When La3MoO6 (R-3) is calculated with HISS (remark: not the ground state), the volume is 16.3 Å³ per atom.

We ran rVV10 on TaFeTeSe$_{2}$ (Pm, monoclinic) (remark: not the ground state) and found that its volume is 23.2 Å³ per atom.

We ran revPBE0 on fluorite-type BaBr$_{2}$ (Fm-3m, cubic) and found that its volume is 39.7 Å³ per atom. Experimentally, BaBr2 (Pnma) has a volume of 33.90 Å³/atom (diffraction).

We ran PBEsol on the gold indium sulfide AuInS$_{2}$ (P-4m2, tetragonal) and found that its volume is 23.6 Å³ per atom.

When Ca$_{3}$Se$_{2}$Te (P-3m1, trigonal) is calculated with LDA, the volume is 26.2 Å³ per atom.

We ran SCAN+rVV10 on ordered Hf$_{0.5}$Zr$_{0.5}$RuBi (P-4m2, tetragonal) and found that its volume is 21.4 Å³ per atom.

When the niobium vanadium nitride NbVN$_{2}$ (Pmm2, orthorhombic) (1/1 superlattice) is calculated with PET-MAD-S 1.6 (machine-learned potential), the volume is 9.8 Å³ per atom.

When intermetallic La$_{2}$NiZn (Amm2, orthorhombic) (biaxially strained by +1.5% in the (001) plane) is calculated with PBEsol, the volume is 24.3 Å³ per atom.

When Ag3P11 (Cm) is calculated with PET-OMat-S (machine-learned potential), the volume is 20.8 Å³ per atom. Experiment gives it a volume of 20.31 Å³/atom (diffraction).

When GaSb$_{3}$As$_{4}$ (P-3m1, trigonal) is calculated with HSE12s, the volume is 23.2 Å³ per atom.

When Sn$_{2}$GePb$_{5}$ (Pm, monoclinic) (biaxially strained by +1.5% in the (001) plane) is calculated with PET-OMat-S (machine-learned potential), the volume is 39.9 Å³ per atom.

We ran HSE06 on the ruthenium aluminum oxide RuAlO$_{4}$ (P2$_{1}$/c, monoclinic) (remark: doubtful) and found that its volume is 9.6 Å³ per atom.